Calculated properties

r²SCAN predicts that Fe-site Au (AuFe) (site 2 of 4) in Fe13Ge3 in Pm-3m (1 out of 26) has a DOS within ~0.4 eV of EF of 0.757 states/eV per atom, a near-EF spin polarization of -53.28 % and a maximum spin magnetic moment on a single atom of 2.875 μB.
HSE06 gives vanadium-site K (K_V) in B2 VRu in Pm-3m (1 out of 16) a DOS within ~0.4 eV of EF of 0.800 states/eV per atom.
r²SCAN gives a neutral vacant Al site (VAl) (next to 12 Al) in TaAl7 in Fm-3m (cell size N_atoms = 64) a DOS within ~0.4 eV of EF of 0.585 states/eV per atom.
AM05 predicts that MnN in I4/mmm has a DOS within ~0.4 eV of EF of 0.561 states/eV per atom and a maximum spin magnetic moment on a single atom of 2.887 μB. In experiments on MnN (theta-MnN, tetragonally distorted NaCl type, I4/mmm), the ordered moment is 3.3 μB (for Mn, 300 K, neutron powder diffraction).